Computed values

With HSE06@PBE, we obtain for MgZnHF3 [Cmcm] a calculated bandgap of 6.91 eV.
With LAK, we obtain for As substituting for N in Ti2CN [I41/amd] (1 in 8) (remark: doubtful: it includes the strain energy of another functional's geometry) a substitution energy E_sub of 5.53 eV.
Calculations on WMoGe2Si2 [C2/m] with WC yield a calculated bandgap of 0.00 eV.
Calculations on a (11-20)-oriented surface of In2Al3P3As2 [R3m] (film thickness 4.0 Å) with DFT-PBEsol yield an average nearest-neighbour interatomic distance of 2.368 angstrom, a separation of the film's two opposite outermost atomic planes of 2.607 angstrom and a minimum atomic pair distance r_min of 2.296 angstrom.
With DFT-PBE, we obtain for a (110)-oriented surface of gamma-titanium aluminide (film thickness 10.0 Å) a work function Φ of 4.04 eV.
In experiments on undoped LiCl (Fm-3m), the band gap is 9.5 eV (approximate, exciton absorption not clearly separated, optical absorption). Calculations on a neutral vacant Cl site (Va_Cl) in lithium chloride (LiCl) [Immm] (-2% biaxial strain in the (110) plane, 32-atom supercell) with HSE06@PBE yield a calculated max. energy gap near EF of 4.543 eV, a calculated energy gap between occupied and unoccupied states of 1.651 eV, a M_tot per cell of 1 μB and a largest single-site spin moment (m_max) of 0.016 μB.
When BaSeO4 (Pnma) is measured, the volume is 15.65 Å³/atom (diffraction). With MACE-MPA-0 (machine-learned potential), we obtain for barite-type barium selenate a volume per atom of 16.7 A^3/atom.
Calculations on CuGaSSe [Cc] with DFT-PBE yield a compression modulus of 67 GPa.
Calculations on MgCd2Se2S [P2_1] with DFT-PBEsol yield a formation enthalpy of -0.81 eV atom⁻¹.
Calculations on a sheet of AlOF [Pmmn] (1 layer) with PBE0@PBE yield a calculated minimum direct band gap of 8.232 eV.
Calculations on a sheet of HfTiN2Cl2 [Pmm2] (1 layer) with DFT (LDA) yield a calculated bandgap of 0.93 eV.
With HSE06@PBE, we obtain for a (110)-oriented surface of β-yttrium disilicate (film thickness 5.4 Å) a CBM depth below vacuum of 2.01 eV.
With DFT-PBEsol, we obtain for Pd substituting for Cu in IrCoCu2Al4 [Cmm2] (1 in 8) a substitution energy E_sub of -1.08 eV.
With DFT-PBE, we obtain for the (11-20) surface of Co3Ge2 [P-6m2] (7.9 Å film) an average nearest-neighbour interatomic distance of 2.359 angstrom, a separation of the film's two opposite outermost atomic planes of 6.200 angstrom and a minimum atomic pair distance r_min of 2.243 angstrom.
Calculations on a (001)-oriented surface of bismuth antimonide (BiSb) [P2/m] (film thickness 19.2 Å) with PBE+D3(BJ) yield a work function Φ of 3.99 eV.
Calculations on Y2TaSbO8 [P2] with PW91 yield an electron effective mass of 1.05 m0.